1. MgYNO (Pca21): DSH calculated band gap 2.3 eV
2. Cd1 Se2 Zn1 (P3m1, No. 156), biaxial ε_∥ = -3.6%, (0001) plane: GW (G0W0@PBE) calculated band gap 1.4 eV [experiment: unstrained Cd1 Se2 Zn1 (alloy, F-43m): band gap 2.1 eV (experimental value quoted from Adachi's 2009 compilation)]
3. S1 Sn5 Te4 (R-3m, No. 166), at 4 gigapascals: hybrid DFT (HSE06) calculated band gap 0.0 eV
4. Co1 Ge2 (P42/mnm, No. 136), +3% (001) biaxial strain, out-of-plane dimension fixed: DFT (LDA) calculated band gap 0.0 eV [experiment: unstrained Co1 Ge2 (phase not stated): band gap 0 eV (metallic, no gap)]